InOF (space group Fddd), start: r²SCAN / G0W0@r²SCAN / lowest direct r2SCAN+G0W0 bandgap 3.75 eV / direct QP gap minus fundamental QP gap (G_0W_0 from r2SCAN) 0.00 eV
double perovskite Ba₂InTaO₆, start: r²SCAN / G0W0@r²SCAN / lowest direct r2SCAN+G0W0 bandgap 6.39 eV / direct QP gap minus fundamental QP gap (G_0W_0 from r2SCAN) 0.00 eV
SrGe(BO₃)₂ (space group R3̄), start: r²SCAN / G0W0@r²SCAN / lowest direct r2SCAN+G0W0 bandgap 8.09 eV / direct QP gap minus fundamental QP gap (G_0W_0 from r2SCAN) 0.32 eV
CdZn₄S₅ (space group I4̄), start: r²SCAN / G0W0@r²SCAN / lowest direct r2SCAN+G0W0 bandgap 3.33 eV / direct QP gap minus fundamental QP gap (G_0W_0 from r2SCAN) 0.00 eV [experiment: CdZn4S5 (alloy, F-43m): band gap = 3.25 eV (film, 190 nm, optical absorption)]
ZnTe (space group F-43m), start: r²SCAN / G0W0@r²SCAN / lowest direct r2SCAN+G0W0 bandgap 2.65 eV / direct QP gap minus fundamental QP gap (G_0W_0 from r2SCAN) 0.00 eV [experiment: band gap = 2.25 eV (cubic, 300 K)]
Li₂BaSnTe₄ (space group I4̄2m), start: r²SCAN / G0W0@r²SCAN / lowest direct r2SCAN+G0W0 bandgap 1.61 eV / direct QP gap minus fundamental QP gap (G_0W_0 from r2SCAN) 0.00 eV
Na2Zn(PO4)(OH) (space group P21/c), start: r²SCAN / G0W0@r²SCAN / lowest direct r2SCAN+G0W0 bandgap 7.28 eV / direct QP gap minus fundamental QP gap (G_0W_0 from r2SCAN) 0.04 eV
CsTbMgTe₃ (space group Cmcm), start: r²SCAN / G0W0@r²SCAN (remark: 4f levels left out) / lowest direct r2SCAN+G0W0 bandgap 3.32 eV / direct QP gap minus fundamental QP gap (G_0W_0 from r2SCAN) 0.08 eV
CdBeTe₂ (space group Pna2₁), start: r²SCAN / G0W0@r²SCAN / lowest direct r2SCAN+G0W0 bandgap 3.12 eV / direct QP gap minus fundamental QP gap (G_0W_0 from r2SCAN) 0.00 eV
Mg₂ZnS₃ (space group Cc), start: r²SCAN / G0W0@r²SCAN / lowest direct r2SCAN+G0W0 bandgap 4.85 eV / direct QP gap minus fundamental QP gap (G_0W_0 from r2SCAN) 0.00 eV
BiSc₃S₆ (space group P2₁/m), start: r²SCAN / G0W0@r²SCAN / lowest direct r2SCAN+G0W0 bandgap 2.76 eV / direct QP gap minus fundamental QP gap (G_0W_0 from r2SCAN) 0.03 eV
Ba2VN3 (space group Cmce), start: r²SCAN / G0W0@r²SCAN / lowest direct r2SCAN+G0W0 bandgap 2.58 eV / direct QP gap minus fundamental QP gap (G_0W_0 from r2SCAN) 0.00 eV
1T-HfS₂ (space group P3̄m1), start: r²SCAN / G0W0@r²SCAN / lowest direct r2SCAN+G0W0 bandgap 3.00 eV / direct QP gap minus fundamental QP gap (G_0W_0 from r2SCAN) 0.93 eV
SrPH (space group R3m), start: r²SCAN / G0W0@r²SCAN / lowest direct r2SCAN+G0W0 bandgap 3.11 eV / direct QP gap minus fundamental QP gap (G_0W_0 from r2SCAN) 0.97 eV
MgB₄ (space group Pnma), start: r²SCAN / G0W0@r²SCAN / lowest direct r2SCAN+G0W0 bandgap 1.22 eV / direct QP gap minus fundamental QP gap (G_0W_0 from r2SCAN) 0.43 eV
RbErZnSe₃ (space group Cmcm) / G0W0@r²SCAN (remark: 4f levels left out) / lowest direct r2SCAN+G0W0 bandgap 3.82 eV / direct QP gap minus fundamental QP gap (G_0W_0 from r2SCAN) 0.00 eV
Al₆Ge₅ (space group R3̄c), start: r²SCAN / G0W0@r²SCAN / lowest direct r2SCAN+G0W0 bandgap 1.13 eV / direct QP gap minus fundamental QP gap (G_0W_0 from r2SCAN) 0.26 eV
HfSnO₄ (space group P2/c), start: r²SCAN / G0W0@r²SCAN / lowest direct r2SCAN+G0W0 bandgap 5.72 eV / direct QP gap minus fundamental QP gap (G_0W_0 from r2SCAN) 0.06 eV
Ba2ZnP2 (space group Ibam), start: r²SCAN / G0W0@r²SCAN / lowest direct r2SCAN+G0W0 bandgap 1.54 eV / direct QP gap minus fundamental QP gap (G_0W_0 from r2SCAN) 0.18 eV
GaN, start: r²SCAN / G0W0@r²SCAN / lowest direct r2SCAN+G0W0 bandgap 3.57 eV / direct QP gap minus fundamental QP gap (G_0W_0 from r2SCAN) 0.00 eV [experiment: band gap = 3.42 eV (direct)]
spinel MgRh₂O₄, start: r²SCAN / G0W0@r²SCAN / lowest direct r2SCAN+G0W0 bandgap 2.90 eV / direct QP gap minus fundamental QP gap (G_0W_0 from r2SCAN) 0.00 eV
Bi₂SeS₂ (space group R3̄m), start: r²SCAN / G0W0@r²SCAN / lowest direct r2SCAN+G0W0 bandgap 1.35 eV / direct QP gap minus fundamental QP gap (G_0W_0 from r2SCAN) 0.00 eV
CsHf₂I₉ (space group P2/c) / G0W0@r²SCAN / lowest direct r2SCAN+G0W0 bandgap 3.79 eV / direct QP gap minus fundamental QP gap (G_0W_0 from r2SCAN) 0.09 eV
TmAcO₃ (space group Pnma) / G0W0@r²SCAN (remark: 4f levels left out) / lowest direct r2SCAN+G0W0 bandgap 6.55 eV / direct QP gap minus fundamental QP gap (G_0W_0 from r2SCAN) 0.04 eV
Y₄O₄S₃ (space group Amm2), start: r²SCAN / G0W0@r²SCAN / lowest direct r2SCAN+G0W0 bandgap 3.60 eV / direct QP gap minus fundamental QP gap (G_0W_0 from r2SCAN) 0.00 eV
2H-WSe₂, start: r²SCAN / G0W0@r²SCAN / lowest direct r2SCAN+G0W0 bandgap 1.93 eV / direct QP gap minus fundamental QP gap (G_0W_0 from r2SCAN) 0.43 eV [experiment: smallest direct gap = 1.69 eV (0 K, reflectance of the A exciton)]
CdCrO₄ (space group I4₁/a), start: r²SCAN / G0W0@r²SCAN / lowest direct r2SCAN+G0W0 bandgap 3.17 eV / direct QP gap minus fundamental QP gap (G_0W_0 from r2SCAN) 0.23 eV
ZnBe₂Te₃ (space group Cc), start: r²SCAN / G0W0@r²SCAN / lowest direct r2SCAN+G0W0 bandgap 3.53 eV / direct QP gap minus fundamental QP gap (G_0W_0 from r2SCAN) 0.34 eV
sinoite (Si₂ON₂), start: r²SCAN / G0W0@r²SCAN / lowest direct r2SCAN+G0W0 bandgap 7.71 eV / direct QP gap minus fundamental QP gap (G_0W_0 from r2SCAN) 0.00 eV
Sr2(O2)F2 (space group C2/m), start: r²SCAN / G0W0@r²SCAN / lowest direct r2SCAN+G0W0 bandgap 6.98 eV / direct QP gap minus fundamental QP gap (G_0W_0 from r2SCAN) 0.40 eV
Bi₄SiSe₇ (space group P3̄m1), start: r²SCAN / G0W0@r²SCAN / lowest direct r2SCAN+G0W0 bandgap 0.84 eV / direct QP gap minus fundamental QP gap (G_0W_0 from r2SCAN) 0.00 eV
monoclinic AlNbO₄, start: r²SCAN / G0W0@r²SCAN / lowest direct r2SCAN+G0W0 bandgap 6.28 eV / direct QP gap minus fundamental QP gap (G_0W_0 from r2SCAN) 0.22 eV